Calculated properties

[HSE06] Cs2WSe4 (Fd-3m): calculated least direct gap = 2.54 eV
[r²SCAN+U] Li4Co3CrO8 (P-3m1): density = 4.86 g/cm³, energy above competing phases = 32 meV/atom
[r²SCAN+rVV10] Th2ScH6 (I4/mmm): bulk modulus = 94 GPa
[HSE06] RaAcCuSe3 (Cmcm): calculated least direct gap = 2.54 eV, density = 6.81 g/cm³, energy above competing phases = 16 meV/atom
[r²SCAN+rVV10] Nb2PTe2 (R-3m): volume = 23 Å³ per atom
[r²SCAN+rVV10] Ta3PoI7 (P3m1): formation energy = -0.5 eV per atom
[r²SCAN+U] Cs3CeF6 (Fm-3m) (remark: the magnetic order is undecided): largest atomic moment = 0.93 μB, magnetisation = 0.04 T, lead of parallel spins over the best other order = 0.0 meV per magnetic atom
[r2SCAN] Bi2CoMnO6 (P21/c): density = 8.95 g/cm³, cohesive energy = 4.44 eV/atom
[HSE06] Cs4RaU3O12 (Im-3): calculated band gap = 3.9 eV
[r²SCAN+rVV10] V14Se3S25 (P3): density = 3.72 g/cm³, energy above competing phases = 41 meV/atom, cohesive energy = 4.69 eV/atom
[r²SCAN+U] NiMn2(BO3)2 (P21212): largest atomic moment = 4.24 μB, magnetisation = 0.00 T, lead of parallel spins over the best other order = -12.5 meV per magnetic atom
[r2SCAN] anhydrite (CaSO4): formation energy = -2.4 eV per atom; vs experiment: formation enthalpy -1434.1 kJ/mol (298 K, insoluble form)
[r²SCAN+U] ZnMnSi2O6 (C2/c): density = 3.92 g/cm³, energy above competing phases = 9 meV/atom
[r2SCAN] CsTi2F9 (P4/mmm): volume = 21 Å³ per atom
[r2SCAN] AgCd (R3): volume = 19 Å³ per atom; vs experiment: AgCd (Pm-3m): volume 18.46 Å³/atom (diffraction)
[r²SCAN+rVV10] MnSbO4 (I41md): density = 6.11 g/cm³, cohesive energy = 4.79 eV/atom, states at Fermi level = 0.125 per eV per atom
[r2SCAN] Sc2Pt3Ga (P-3m1): density = 12.33 g/cm³, cohesive energy = 5.76 eV/atom, states at Fermi level = 0.47 per eV per atom
[r2SCAN] Li3Mn2Sn2 (P4mm): magnetic moment = 0.0 μB per atom
[r2SCAN] CrH(NH2)2 (C2/c): largest atomic moment = 2.11 μB, magnetisation = 0.00 T, lead of parallel spins over the best other order = -116 meV per magnetic atom
[r2SCAN] MnFe2S4 (Pmn21): magnetic moment = 0.0 μB per atom
[r2SCAN] SnWO4 (Cmc21): formation energy = -1.9 eV per atom; vs experiment: SnWO4 (phase not stated): formation enthalpy -1163 kJ/mol, or -2.009 eV/atom (298 K)
[G0W0 from r²SCAN] monoclinic GaAlO3: calculated excess of the least direct gap over the band gap by G0W0, before the exciton = 0.13 eV
[PBEsol] K4(CO3)(O2) (P21): density = 2.45 g/cm³
[r2SCAN] YIr3 (R-3m): shear modulus = 41 GPa, Young's modulus = 117 GPa